First-principles data

simple cubic Bi (Pm-3m)
functional: DFT (LDA)
cell volume per atom: 33.1 Å^3/atom
measured: Bi (R-3m): volume 35.38 Å³/atom (diffraction)

A15 trichromium silicide, -3.6% isotropic strain within the (111) plane
functional: DFT (PBE)
cell volume per atom: 11.0 Å^3/atom
measured: unstrained Cr3Si (Pm-3n): volume 11.81 Å³/atom (diffraction)

hexagonal ZrSiC2 (P63mc)
functional: hybrid DFT (HSE06)
calculated smallest direct gap: 1.224 eV

monoclinic FeNiBAs (Pm), pressure: 6 GPa
functional: DFT (PBE)
remark: doubtful: the cell isn't fully relaxed
magnetization M: 0.25 Bohr magnetons per atom

monoclinic Hf3VAlSi3 (Pm), +3.6% strain applied along the [010] axis
functional: DFT (PBEsol)
lattice parameter along the a axis: 5.178 angstrom
b: 3.854 angstrom
c-axis length: 6.600 angstrom
D_calc: 8.798 g/cm^3
mean NN distance: 2.567 angstrom
d_min(V–first shell): 2.573 angstrom

ScAl3C3 (P63/mmc), +2.25% biaxial strain in the (0001) plane
functional: PET-OMAD-S (machine-learned potential)
remark: without LO-TO splitting
highest-frequency Γ mode without LO–TO splitting: 792 cm⁻¹

rhombohedral Li2MgSi2O6 (R-3), pressure: 6 GPa
functional: HSE06@PBE
calculated smallest direct gap: 8.341 eV

CSiO4 (P21)
functional: DFT (PBEsol)
cell volume per atom: 9.9 Å^3/atom

rhombohedral Cs2Zn3ZrF12 (R-3m), +1.2% isotropic strain within the (0001) plane
functional: DFT (r2SCAN)
cell volume per atom: 17.2 Å^3/atom

In2AlP2As (Imm2), -1% uniaxial strain along [010]
functional: DFT (PBE)
electron band mass: 0.08 m0

tetragonal Pb2TiSnO6 (P4/mmm)
functional: DFT (PBE)
remark: doubtful
directionally averaged hole effective mass (harmonic mean): 1.422 m0

trigonal CuGaSeTe (P-3m1)
functional: PBE+D3(BJ)
ΔE_f: -0.05 eV atom⁻¹

monoclinic SiGe (C2/m), -0.75% isotropic strain within the (100) plane
functional: GFN1-xTB (tight binding)
cell volume per atom: 22.9 Å^3/atom

trigonal Mn3PtNi2Sb3 (P3m1)
functional: DFT (r2SCAN)
remark: doubtful: it includes the strain energy of another functional's geometry
ΔE_f: -0.46 eV atom⁻¹

trigonal ScGaAlN3 (P3m1), applied [1-100]–[11-20] shear of +1.8%
functional: hybrid DFT (HSE06)
calculated E_g: 2.50 eV

tetragonal RuFeAl2 (P4/mmm), pressure: 2 GPa
functional: DFT (PBEsol)
remark: doubtful
max. atomic spin moment m_s: 0.847 Bohr magnetons

HfTi2Nb2N5 (R-3m), +2.4% uniaxial strain along [11-20]
functional: DFT (PBEsol)
cell volume per atom: 10.3 Å^3/atom

cubic MgAg2In (Fm-3m)
functional: DFT (PBEsol)
electronic DOS in a window of about ±0.2 eV centered on the Fermi energy: 0.202 states/eV per atom
mean carrier speed at the Fermi energy: 14.38 10⁵ m/s
polarization-averaged intraband plasma energy: 7.640 eV
directionally averaged resistivity–mean free path product: 11.87 10⁻¹⁶ Ω m²

trigonal MgCd4ZnS6 (P3m1)
functional: PW91
remark: doubtful: it includes the strain energy of another functional's geometry
ΔE_f: -0.82 eV atom⁻¹

Ti3Zn (Pm-3m), on the lattice of Ti3Au
functional: DFT (r2SCAN)
remark: doubtful
D(E_F): 1.124 states/eV per atom

trigonal NbW2CN2 (P3m1), pressure: 4 GPa
functional: DFT (PBEsol)
cell volume per atom: 12.1 Å^3/atom

hexagonal Mn3Sn (P63/mmc), without spin polarization
functional: DFT (PBEsol)
cell volume per atom: 12.9 Å^3/atom

cubic C (carbon) (Fd-3m), -1% isotropic strain within the (001) plane
functional: GW (G₀W₀@PBE)
calculated E_g: 5.41 eV
measured: unstrained C (diamond, Fd-3m): band gap 5.5 eV (300 K)

trigonal Te (P3121)
functional: PET-OMat-S (machine-learned potential)
B_0: 25 GPa
measured: bulk modulus 23 GPa (measurement temperature between 1 and 300 K)

Y2Au2MgSn (P3m1)
functional: SCAN
ΔE_f: -0.93 eV atom⁻¹

rhombohedral Pb2ZrTiO6 (PZT 50/50) (R3m), (0001) biaxial strain, ε_∥ = +1.6%, ε_⊥ = 0
functional: DFT (PBEsol)
calculated E_g: 2.62 eV

3C-gallium phosphide
functional: PET-OMAD-S (machine-learned potential)
remark: without LO-TO splitting
highest-frequency Γ mode without LO–TO splitting: 347 cm⁻¹
measured: highest zone-centre phonon 367 cm⁻¹ (zinc blende, Raman spectroscopy)

hexagonal SrIn2SbP (P63mc), uniaxial ε_[0001] = +1.5%, ε_⊥ = 0
functional: DFT (PBE)
mean NN distance: 2.877 angstrom
d_min(Sb–first shell): 2.853 angstrom
distance from Sb to its farthest first-shell neighbor: 2.853 angstrom

tetragonal Nb4VN5 (I4/mmm)
functional: DFT (r2SCAN)
remark: doubtful
cell volume per atom: 10.5 Å^3/atom

AuPd2Ge (Fm-3m)
functional: PET-OMat-S (machine-learned potential)
ΔE_f: -0.23 eV atom⁻¹

tetragonal BaSrRuTiO6 (P4/nmm)
functional: DFT (PBEsol)
magnetization M: 0.06 Bohr magnetons per atom

CaGeH4 (P-6m2)
functional: DFT (LDA)
electronic DOS in a window of about ±0.2 eV centered on the Fermi energy: 0.095 states/eV per atom